{"formula": "ceria (CeO2)", "sg": "Fm-3m", "case": "ε = +4.5% along [111], all other strain components zero", "xc": "DFT (PBE)", "static dielectric constant": 38, "experiment": "unstrained CeO2 (cubic, Fm-3m): static permittivity 26"}
{"formula": "ZnSc2O4", "sg": "Fd-3m", "xc": "DFT (PBEsol)", "static dielectric constant": 17}
{"formula": "γ-P3N5", "sg": "Imm2", "case": "under uniaxial strain of -1.2% in the [001] direction", "xc": "DFT (PBEsol)", "static dielectric constant": 10, "experiment": "P3N5 (amorphous): static permittivity 4.4 (film, 298 K, plasma-deposited, independent of frequency)"}
{"formula": "ZnF2", "sg": "Fm-3m", "xc": "DFT (PBE)", "remark": "doubtful", "static dielectric constant": 15}
{"formula": "Zr2N2O", "sg": "I4/mmm", "xc": "DFT (PBE)", "static dielectric constant": 16}
{"formula": "CdI2-type PtO2", "case": "biaxial ε∥ = +2.4%, (0001) plane", "xc": "PBE+D3(BJ)", "static dielectric constant": 12}
{"formula": "zinc-blende SiC", "case": "at 6 GPa", "xc": "DFT (PBE)", "static dielectric constant": 10, "experiment": "SiC (3C, F-43m) at ambient pressure: static permittivity 9.7 (300 K)"}
{"formula": "rock-salt NaBr", "sg": "Fm-3m", "xc": "DFT-LDA", "static dielectric constant": 6, "experiment": "static permittivity 5.99 (bulk)"}
{"formula": "AlN", "sg": "F-43m", "case": "+2.25% biaxial strain in the (111) plane", "xc": "DFT (PBEsol)", "static dielectric constant": 9, "experiment": "AlN (F-43m): static permittivity 8.07 (film, from the ellipsometric dielectric function)"}
{"formula": "orthorhombic ScSbO4", "sg": "Cmmm", "case": "[001]–[010] shear strain: +5.4%", "xc": "DFT (PBE)", "static dielectric constant": 15}
{"formula": "hexagonal WMoTe4", "sg": "P-6m2", "xc": "PBE+D3(BJ)", "remark": "doubtful", "static dielectric constant": 19}
{"formula": "trigonal B3As2Sb", "sg": "P3m1", "case": "under uniaxial strain of -2.4% in the [0001] direction", "xc": "DFT (PBEsol)", "static dielectric constant": 11}